[DFT-PBEsol] delta′-dititanium nitride: cell parameter a = 4.107 Å, c = 8.774 Å; vs experimental value: a = 4.14, c = 8.805 Å (diffraction)
[MACE-MPA-0 (machine-learned potential)] orthorhombic CsScBr2Cl (Cmmm, orthorhombic), neutral V_Cs center, +2.25% biaxial (110) strain, 30-atom supercell, elemental reference states: formation energy = 0.68 eV
[DFT (r2SCAN)] rhombohedral LaY (R3m, rhombohedral), (11-20) facet, 7.4 Å slab: density of states within about 0.2 eV of the Fermi energy = 1.500 states/eV per atom
[PBE+D2] zinc-blende Si0.5Ge0.5, (110) facet, 9.8 Å film with H-terminated surfaces (remark: doubtful: it includes the strain energy of another functional's geometry): γ (relative to bulk and molecular H2) = 0.402 J m⁻²
[PBE+D3(BJ)] monoclinic Sn3GeSSe7 (Pm, monoclinic) (remark: doubtful: the gap is so narrow that the bands may be crossed or inverted): calculated minimum direct energy gap = 0.232 eV
[DFT-PBEsol] tetragonal silicon disulfide (I-42d, tetragonal): cell parameter a = 5.491 Å, c = 8.618 Å, mass density = 2.357 g cm⁻³, nearest-neighbor distance averaged over all atoms = 2.140 Å, minimum interatomic distance = 2.140 Å; vs experimental value: a = 5.42, c = 8.718 Å (X-ray diffraction); SiS2 (Ibam): density = 2020 kg/m³ (298 K)
[DFT-PBE] rhombohedral TiNbC2 (R-3m, rhombohedral), Ta_Nb center, on 1 of 7 sublattice sites: density of states within about 0.4 eV of the Fermi energy = 0.306 states/eV per atom
[optB88-vdW] NiCu5, film with its surfaces parallel to the (010) planes, thickness ≈ 11 Å, Fe substituted for the outermost Cu: magnetic moment = 1.02 μB/atom
[AM05] cubic zinc selenide, (110) facet, 12.2 Å slab: EA = 3.93 eV; vs experimental value: electron affinity = 4.12 eV ((110) face, photoemission ionisation energy minus band gap)
[DFT-PBE] hexagonal BaSr3H6N2Se12 (P-6, hexagonal): maximum zone-centre phonon frequency ω_max of the modelled cell = 2258 cm⁻¹
[DFT-PBE] monoclinic SnGe2STe2 (Cm, monoclinic): volume per atom = 27.7 Å^3/atom
[DFT-PBEsol] rhombohedral Li4CoCuIn2 (R3m, rhombohedral): cell parameter a = 4.345 Å, c = 21.51 Å
[DFT (r2SCAN)] trigonal Y3ScIn4Al4N12 (P3m1, trigonal), neutral Y_In center (site 1 of 2), 24-atom supercell, referenced to the pure elements: formation energy = -3.93 eV
[DFT-PBE] CuPt-ordered InAlP2 (R3m), (11-20) surface, 4.0 Å film: calculated bandgap energy = 2.08 eV; vs experimental value: Al0.5In0.5P (alloy, F-43m): smallest direct gap = 2.61 eV (film, 6e+17 carriers per cm³, p-type cladding layer in laser structure, photoreflectance)
[HSE06@PBE] trigonal K2PdC2 (P-3m1, trigonal), (11-20) facet, 5.2 Å slab: calculated bandgap energy = 1.81 eV; vs experimental value: K2PdC2 (P-3m1): optical gap = 2.55 eV (at the absorption edge's inflection point, at an unstated temperature, by diffuse reflectance, on a powder)
[DFT-PBE] monoclinic Ga3NAs2 (Cm, monoclinic): E_form = -0.16 eV atom⁻¹
[LAK] orthorhombic PdPtGeSi (Pmn2_1, orthorhombic) (remark: doubtful: it includes the strain energy of another functional's geometry): Pd2GeSi–Pt2GeSi mixing energy (Pmn21 endmembers as reference) = -24.96 meV per atom
[DFT-PBE] trigonal SnGe2SeTe2 (P3m1, trigonal): bulk modulus B = 32 GPa
[DFT (LDA)] monoclinic AuCrV2O7 (C2, monoclinic), neutral Cr_i center, 33-atom simulation cell: cell spin magnetic moment = 15 μB, largest local magnetic moment (spin contribution) = 2.890 μB
[DFT (r2SCAN)] cubic tellurium (Pm-3m, cubic), (111) facet, 10.9 Å slab (remark: doubtful): work function = 5.43 eV; vs experimental value: Te (P3121): work function = 5 eV (photoelectric)
[LAK] Ni4Al3Sn (Im-3m), neutral Sn vacancy, 32-atom cell, from the pure elements (remark: doubtful: it includes the strain energy of another functional's geometry): formation energy = 0.50 eV
[DFT-PBE] tetragonal gallium nitride (I-4m2, tetragonal), Ge_N center, (001)-oriented, in-plane biaxial strain of -2.4%, 1 of 16 sites doped (remark: doubtful: the moment doesn't fit the electron count, so bands are partly filled on this k-mesh): cell spin magnetic moment = 0.809 μB, largest local magnetic moment (spin contribution) = 0.102 μB
[PBE+D3(BJ)] monoclinic TiPt2S2Se4 (Cm, monoclinic), 2D form, 2 layers thick: hole effective mass (harmonic mean over directions) = 0.408 m0
[DFT-PBEsol] TiMoCo2Si2 (Pmc21), (010) surface, 20.6 Å film: nearest-neighbor distance averaged over all atoms = 2.345 Å, slab thickness d between the centres of the outermost atoms = 19.31 Å, minimum interatomic distance = 2.230 Å
[AM05] tetragonal GeSi2C2Sn (I-4m2, tetragonal), As_Sn center, on 1 of 5 sublattice sites (remark: doubtful: it includes the strain energy of another functional's geometry): ΔE_sub = 0.73 eV
[PET-OMAD-S (machine-learned potential)] trigonal ordered Sn0.2Si0.8C (P3m1, trigonal), P_C center (site 3 of 5), on 1 of 20 sublattice sites: ΔE_sub = 0.77 eV
[HSE06@PBE] rutile zinc fluoride, (001) facet, 6.3 Å slab: calculated bandgap energy = 6.28 eV; vs experimental value: bulk ZnF2 (P42/mnm): band gap = 7.0 eV
[r2SCAN+rVV10] trigonal Ca2SbCl (P3m1, trigonal), (11-20) facet, 11.4 Å slab (remark: doubtful: it includes the strain energy of another functional's geometry): E_surf = 0.60 J m⁻²
[DFT-PBEsol] stishovite (silica), (101) facet, 11.3 Å slab: nearest-neighbor distance averaged over all atoms = 1.715 Å, slab thickness d between the centres of the outermost atoms = 10.75 Å, minimum interatomic distance = 1.645 Å
[DFT-PBE] trigonal Y3C2I (P-3m1, trigonal), (11-20) facet, 5.6 Å slab: work function = 3.00 eV
[DFT-PBEsol] orthorhombic ordered Zn0.25Cd0.75As2 (C222, orthorhombic): polycrystalline shear wave velocity = 1.948 km/s, θ_D^el = 225.8 K
[DFT (r2SCAN)] tetragonal SrAl4 (I4/mmm, tetragonal), (100) facet, 8.8 Å slab: nearest-neighbor distance averaged over all atoms = 2.801 Å, slab thickness d between the centres of the outermost atoms = 6.946 Å, minimum interatomic distance = 2.619 Å